compound	symmetry	method	remark	result	lab value
triclinic niobium pentabromide (NbBr5)	P-1, #2	HSE06	-	lattice constant a 7.252 Å; lattice constant b 7.815 Å; lattice constant c 10.201 Å; cell angle α 110.03 degrees; cell angle β 90.46 degrees; cell angle γ 116.33 degrees	-
half-Heusler LiCdP	F-43m	PBEsol	-	lattice constant a 6.036 Å	a = 6.096 Å (MgAgAs type)
tetragonal europium orthovanadate	I41/amd, #141	PBE0	-	lattice constant a 7.243 Å; lattice constant c 6.340 Å	a = 7.237, c = 6.367 Å (zircon)
tetragonal URu2Si2	I4/mmm, #139	rVV10	-	lattice constant a 4.188 Å; lattice constant c 9.626 Å	a = 4.127 Å
tetragonal TlInSe2	I4/mcm	AM05	-	lattice constant a 8.087 Å; lattice constant c 6.843 Å	a = 8.075 Å
monoclinic lithium trihydrogen selenite (Li(H2SeO3)(HSeO3))	Pc, #7	rev-vdW-DF2	-	lattice constant a 5.461 Å; lattice constant b 7.893 Å; lattice constant c 7.096 Å; cell angle β 122.30 degrees	-
monoclinic barium orthotitanate (Ba2TiO4)	P21/c, #14	revPBE	-	lattice constant a 6.274 Å; lattice constant b 7.804 Å; lattice constant c 12.131 Å; cell angle β 117.67 degrees	-
hcp holmium	-	rVV10	-	lattice constant a 3.594 Å; lattice constant c 5.600 Å	a = 3.576, c = 5.614 Å (A3)
orthorhombic indium(I) iodide (InI)	Cmcm, #63	r²SCAN	-	lattice constant a 4.875 Å; lattice constant c 4.816 Å	a = 4.763, b = 12.781, c = 4.909 Å (diffraction, on the paper's own axes)
Bi4Si3O12	I-43d	AM05	-	lattice constant a 10.345 Å	a = 10.3 Å (eulytite, neutron diffraction)
B1 scandium nitride	-	PBE	-	lattice constant a 4.511 Å	a = 4.502 Å (rocksalt)
orthorhombic YNiSi3	Cmmm, #65	r2SCAN+D4	-	lattice constant a 3.910 Å; lattice constant b 20.887 Å; lattice constant c 3.941 Å	a = 3.93, b = 21.021, c = 3.96 Å (single crystal, single-crystal X-ray diffraction, on the paper's own axes)
chromium germanium carbide MAX phase	P63/mmc, #194	LAK	-	lattice constant a 3.055 Å; lattice constant c 12.382 Å	a = 2.954, c = 12.08 Å (MAX phase)
monoclinic tellurium tetrachloride (TeCl4)	C2/c, #15	PBEsol	-	lattice constant a 17.595 Å; lattice constant b 10.727 Å; lattice constant c 15.723 Å; cell angle β 116.32 degrees	-
cubic lutetia	-	optB88-vdW	-	lattice constant a 10.419 Å	a = 10.391 Å
α-aluminum oxide	R-3c, #167	r²SCAN	-	lattice constant a 4.762 Å; lattice constant c 13.002 Å	a = 4.76, c = 12.991 Å (hexagonal, single crystal)
C15 HfV2	Fd-3m, #227	LDA	-	lattice constant a 7.133 Å	a = 7.387 Å (diffraction)
NaCrSi2O6	C2/c	HSE06+D3	-	lattice constant a 9.520 Å; lattice constant b 8.642 Å; lattice constant c 5.243 Å; cell angle β 107.62 degrees	a = 9.572, b = 8.709, c = 5.268 Å (single crystal, single-crystal X-ray diffraction, on the paper's own axes)
chiolite Na5Al3F14	-	r²SCAN	-	lattice constant a 6.952 Å; lattice constant c 10.375 Å	a = 7.01, c = 10.41 Å (chiolite)
alpha-silver orthovanadate	-	vdW-DF-cx	-	lattice constant a 9.800 Å; lattice constant b 5.031 Å; lattice constant c 10.087 Å; cell angle β 114.95 degrees	a = 10.176, b = 4.978, c = 10.214 Å (single crystal, 100 K, single-crystal X-ray diffraction, on the paper's own axes)
2H-tin disulfide	P-3m1, #164	HSE06	-	lattice constant a 3.660 Å; lattice constant c 7.018 Å	a = 3.62, c = 5.85 Å (CdI2 type)
orthorhombic cesium tin iodide (CsSnI3)	Pnma, #62	HSE06	it relaxed far from the starting structure	lattice constant a 8.793 Å; lattice constant b 12.373 Å; lattice constant c 8.828 Å	a = 10.35, b = 4.763, c = 17.684 Å (300 K, X-ray diffraction, on the paper's own axes)
wolframite indium tantalate	P2/c, #13	LDA	-	lattice constant a 4.796 Å; lattice constant b 5.746 Å; lattice constant c 5.118 Å; cell angle β 91.14 degrees	a = 4.832 Å (powder XRD, on the paper's own axes)
matlockite-type SrClF	P4/nmm	optB88-vdW	-	lattice constant a 4.121 Å; lattice constant c 6.981 Å	a = 4.126, c = 6.958 Å
Ni2TiAl	Fm-3m	r²SCAN	-	lattice constant a 5.843 Å	a = 5.872 Å (Cu2MnAl type)
hcp dysprosium	P63/mmc, #194	r²SCAN	-	lattice constant a 3.604 Å; lattice constant c 5.759 Å	a = 3.59, c = 5.651 Å (hcp)
ferroelectric LiNbO3	R3c	LDA	-	lattice constant a 5.067 Å; lattice constant c 13.688 Å	a = 5.147, c = 13.856 Å (trigonal R3c, 298 K)
C15 HfZn2	-	PBE	-	lattice constant a 7.349 Å	a = 7.32 Å (diffraction)
orthorhombic K3Cu3Th2S7	Cmcm, #63	vdW-DF3-opt2	-	lattice constant a 4.032 Å; lattice constant b 13.941 Å; lattice constant c 24.537 Å	-
hexagonal Lu5In3	P63/mcm, #193	LAK	-	lattice constant a 8.972 Å; lattice constant c 6.441 Å	-
tetragonal EuIr2Si2	I4/mmm, #139	PBE+D3	-	lattice constant a 4.076 Å; lattice constant c 10.038 Å	a = 4.074, c = 10.108 Å (diffraction)
Er-211 (Er211)	-	HSE06+D3	-	lattice constant a 11.940 Å; lattice constant b 5.561 Å; lattice constant c 6.991 Å	a = 12.12, b = 5.613, c = 7.093 Å (diffraction, on the paper's own axes)